First-principles data

With PBEsol, we obtain for orthorhombic Sn3SiO8 [C222, No. 21] a lowest optical phonon frequency at Γ (imaginary shown as negative) of 82.23 1/cm, an average electronic part of the relative permittivity of 4.044 and a n∞ (orientational average) of 2.011. With PBEsol, we obtain for monoclinic TaNbIr10 [C2/m, No. 12] a N(E) within ~0.4 eV of EF of 0.676 states/eV per atom, a Voigt–Reuss–Hill shear modulus of 219.3 GPa, a Hill Young's modulus EH of 546.0 GPa, a Poisson's ratio νH in the Hill approximation of 0.245, a polycrystalline longitudinal sound velocity of 5.559 km s⁻¹ and a transverse sound velocity vt of the polycrystalline aggregate of 3.232 km s⁻¹. With PBEsol, we obtain for tetragonal UAsTe [P4/nmm, No. 129] (+4.5% equibiaxial strain in (001), other strain components zero) (remark: without LO-TO splitting) a highest Γ-point phonon frequency of 174 1/cm. Calculations on tetragonal Fe2MnB2 [P4/mbm, No. 127] with LDA yield a volume of 8.1 Å³/atom. Calculations on MnCoNbSi2 [I-4m2] (on the lattice of MnCoZrSi2) with HSE06 yield a net spin moment of 1.00 μB/atom. Calculations on tetragonal Mn2GeAl [P4/mmm, No. 123] with LDA yield an orbital part of the moment on the most strongly magnetic element of 0.036 μ_B. Calculations on tetragonal LuYTl6 [P4/mmm, No. 123] (applied [100]–[001] shear of +4.5%) with optB88-vdW yield a N(E) within ~0.2 eV of EF of 0.483 states/eV per atom. With PET-OMat-S (machine-learned potential), we obtain for fluorite-type stannic oxide a B0 of 175 GPa. Experimentally, SnO2 (P42/mnm) has a bulk modulus of 205 GPa. With HSE06, we obtain for cubic VPtPdCu [F-43m, No. 216] a calculated bandgap energy of 0.00 eV. With PET-OMAD-S (machine-learned potential), we obtain for hexagonal ZrScGa4 [P6/mmm, No. 191] a B0 of 95 GPa. With r²SCAN, we obtain for orthorhombic Ca3Ni2O5 [Cmmm, No. 65] a net spin moment of 0.01 μB/atom. Calculations on Fe2As2O7 [P21/c] (on the lattice of Fe2P2O7) with HISS yield a largest on-site spin moment of 3.516 μ_B. With PET-OMAD-S (machine-learned potential), we obtain for tetragonal HfV2N [P4/nmm, No. 129] a lowest optical phonon frequency at Γ (imaginary shown as negative) of 90.38 1/cm. With r²SCAN, we obtain for monoclinic LaY2Co4Ga2 [C2/m, No. 12] (+1.5% [001] uniaxial strain) a maximum distance from La to its first-shell neighbors of 2.679 angstrom. Calculations on rhombohedral CdB2GeO6 [R-3, No. 148] with MACE-MPA-0 (machine-learned potential) (remark: without LO-TO splitting) yield a highest Γ-point phonon frequency of 1174 1/cm. Calculations on tetragonal Au5GaP [P4/mmm, No. 123] with r²SCAN yield a crystal density of 14.45 g/cm^3, an average distance from each atom to its closest neighbor of 2.690 angstrom, an a-axis lattice constant of 4.249 angstrom, a unit-cell parameter c of 6.910 angstrom and an avg. 1NN shell distance (Au site) of 2.795 angstrom. Calculations on hexagonal niobium disilicide (NbSi2) [P6/mmm, No. 191] with PET-OMat-S (machine-learned potential) yield a formation enthalpy of -0.06 eV/atom. Experiment gives NbSi2 (hexagonal, P6222) a formation enthalpy of -0.4771 eV/atom (298 K). With PET-MAD-S 1.6 (machine-learned potential), we obtain for wurtzite zinc telluride a Voigt–Reuss–Hill shear modulus of 24.05 GPa, a Hill Young's modulus EH of 61.62 GPa, a second-order elastic constant C11 of 81.39 GPa, a second-order elastic constant C12 of 33.19 GPa, a second-order elastic constant C13 of 24.53 GPa and a second-order elastic constant C33 of 95.07 GPa. Experimentally, ZnTe (F-43m) has a shear modulus of 23 GPa (polycrystal, 298 K) and a Young's modulus of 61.1 GPa. Calculations on MnAu14Sn [P4/mmm] with r²SCAN+rVV10 yield a N(E) within ~0.4 eV of EF of 0.332 states/eV per atom, a degree of spin polarisation around EF of -2.90 % and a largest on-site spin moment of 4.487 μ_B. Calculations on monoclinic Nb2Pt2S6TeSe [Cm, No. 8] with HSE06 yield a N(E) within ~0.4 eV of EF of 0.257 states/eV per atom. With rev-vdW-DF2, we obtain for trigonal Sn4Zn4S7Se [P3m1, No. 156] a N(E) within ~0.4 eV of EF of 0.223 states/eV per atom. With PET-OMat-S (machine-learned potential), we obtain for orthorhombic Mn3Co2Ni7 [Pmmm, No. 47] a B0 of 166 GPa. With HSE06, we obtain for rhombohedral BiVCl6 [R-3, No. 148] (-1% [0001] uniaxial strain) a calculated bandgap energy of 2.58 eV. Calculations on ScSiS3 [P-31m] with LDA yield a calculated minimum direct band gap of 1.019 eV. With rev-vdW-DF2, we obtain for marcasite FeTe2 [Pnnm] a volume of 21.1 Å³/atom. Experimentally, it has a volume of 21.44 Å³/atom (diffraction). With MACE-MPA-0 (machine-learned potential), we obtain for Mo3Pt3Co2 [Pmm2] (remark: without LO-TO splitting) a highest Γ-point phonon frequency of 192 1/cm. Calculations on tetragonal BeCu2GeO4 [I-4, No. 82] with r²SCAN yield a formation enthalpy of -1.47 eV/atom. With HSE06+D3(BJ), we obtain for monoclinic C6H2Br4 [P21/c, No. 14] (remark: doubtful) a hole eff. mass (directional harmonic avg.) of 1.506 m_0. With HSE06, we obtain for tetragonal CaIn2Sb [P4/mmm, No. 123] (at 3 GPa) (remark: doubtful) a ⟨vF⟩ of 7.233 10⁵ m/s. Calculations on hexagonal Ba2AuCuBi2 [P-6m2, No. 187] (at 6 GPa) with r²SCAN yield an a-axis lattice constant of 4.736 angstrom, a crystal density of 9.229 g/cm^3, an average distance from each atom to its closest neighbor of 2.991 angstrom and an average of the 3 shortest interatomic distances from the Bi site of 2.734 angstrom. Calculations on monoclinic Ge3As2Sb [C2/m, No. 12] (+3% equibiaxial strain in (001), other strain components zero) with HSEsol yield a calculated bandgap energy of 0.57 eV. Calculations on W3Ta2MoAl2 [Pm] with EAM (force field) yield a volume of 17.2 Å³/atom.